Cu4ZrS4 (space group I-42m) by OFR2 (remark: doubtful) => electron effective mass 0.55 m0
La2ScAlO6 (space group R-3) by DFT (PBEsol) => ΔHf -3.53 eV per atom
Ca2B2SiO7 (space group P-421m), uniaxial strain ∥ [100]: +2%, transverse dimensions constant by r2SCAN meta-GGA => electron effective mass 0.56 m0
TiMoTaO6 (space group P-31c) by HSE06 hybrid DFT => maximum spin magnetic moment on a single atom 2.509 Bohr magnetons
ICl3 (space group P-1), at 0.5 GPa by DFT-LDA => mh* (harmonic average over directions) 2.114 m0
FePd2Ni (space group P2/m), at 4 GPa by WC => magnetic moment per atom 1.09 μB/atom
Ta2W5 (space group R-3m) by HSE06 hybrid DFT => computed band-gap energy 0.00 eV
WSe2 (space group P-6m2), +3.6% shear, axes [11-20] and [1-100] by mTASK (remark: doubtful) => electron effective mass 0.46 m0
CuGaOS (space group P21/c) by DFT (PBEsol) => median energy of optical excitations 3.882 eV
Pt2NiCu2Al5 (space group Cm) by MACE-MPA-0 (machine-learned potential) => wavenumber of the lowest-lying optical phonon at the Brillouin zone centre (negative if imaginary) 80.04 cm-1
TeAs2 (space group P-3m1) by PET-MAD-S 1.6+D3(BJ) (machine-learned potential) => atomic volume 25.4 Å^3/atom
Pd8Ag3 (space group C2/m) by EAM (force field) => compression modulus 169 GPa
NiPd7Al8 (space group Cm) by HSE06 hybrid DFT => computed band-gap energy 0.00 eV
CoInAlSe4 (space group I-4) by SevenNet-0 (machine-learned potential) => ΔHf -0.51 eV per atom
HfTaSe4 (space group P-3m1) by r²SCAN+D3(BJ) => computed band-gap energy 0.00 eV
B2 TiRu (space group Pm-3m) by AM05 => atomic volume 14.1 Å^3/atom [experiment: volume = 14.47 Å³/atom (diffraction)]
SrIrIn2 (space group Cmcm) by LDA (VWN) => near-Fermi-level density of states (DOS, window half-width ≈ 0.2 eV) 0.512 states/eV per atom
ε-Fe3Ge, parallel spins by DFT (PBEsol) => electron spin polarization in an energy window around EF -26.12 %, maximum spin magnetic moment on a single atom 2.060 Bohr magnetons [experiment: Fe3Ge (hexagonal kagome, Mn3Sn type, P63/mmc): ordered moment = 2 μB (for Fe)]
Nb2Sn3S10 (space group C2/m), +3% shear strain between [010] and [100] by r²SCAN+D3(BJ) => computed direct gap Eg,dir 0.550 eV
Pb7S2SeTe4 (space group R3m) by r2SCAN meta-GGA => D_calc 7.910 g/cm^3, average nearest-neighbor distance 3.123 angstrom, unit-cell edge length a 4.471 angstrom, lattice parameter c 76.54 angstrom
Al2W2O7 (space group C2/m), under 2.5 GPa by DFT (PBEsol) => atomic volume 10.7 Å^3/atom
Li2RhGa (space group F-43m), (001) in-plane biaxial strain of +1.2% by HSE06 hybrid DFT => atomic volume 13.2 Å^3/atom [experiment: unstrained Li2RhGa (F-43m): volume = 13.72 Å³/atom (diffraction)]
ZrVS2 (space group Pmma), on the lattice of ZrTiS2 by HSE06 hybrid DFT => computed band-gap energy 0.00 eV
HfZrV2N4 (space group P3m1) by rev-vdW-DF2 => ΔHf -1.07 eV per atom
SrMnSi (space group P4/nmm) by DFT (PBEsol) => C13 18.86 GPa, C33 34.68 GPa, C44 18.98 GPa, maximum spin magnetic moment on a single atom 2.100 Bohr magnetons, MCA energy (positive for easy-axis anisotropy) 0.185 meV/atom, magnetocrystalline anisotropy energy per unit volume (positive values favor an easy axis) 1.278 MJ/m³
Ga2B3N3P2 (space group I-4m2) by HSE06 hybrid DFT => computed band-gap energy 0.00 eV
MoPdS4 (space group P21/c), in the unit cell of MoPdSe4 by optB88-vdW => near-Fermi-level density of states (DOS, window half-width ≈ 0.4 eV) 0.628 states/eV per atom
Au6In2Sb (space group C2/m) by r2SCAN meta-GGA (remark: doubtful: it relaxed to a cell whose proportions differ from the given one's by over 8%; without LO-TO splitting) => highest optical phonon frequency at Γ 147 cm-1
Cd3Mg2SSe4 (space group R3m) by DFT (PBEsol) => mh* (harmonic average over directions) 0.322 m0
Sc3Al (space group Pm-3m) by HSEsol => compression modulus 68 GPa
MnNi3 (space group Pmmn) by mTASK => near-Fermi-level density of states (DOS, window half-width ≈ 0.2 eV) 0.712 states/eV per atom, electron spin polarization in an energy window around EF -66.77 %, maximum spin magnetic moment on a single atom 3.885 Bohr magnetons [experiment: MnNi3 (alloy, Pm-3m): ordered moment = 3.2 μB (for Mn, Neutron diffraction)]
Pd2Bi (space group Cmc21) by optB88-vdW => near-Fermi-level density of states (DOS, window half-width ≈ 0.4 eV) 0.378 states/eV per atom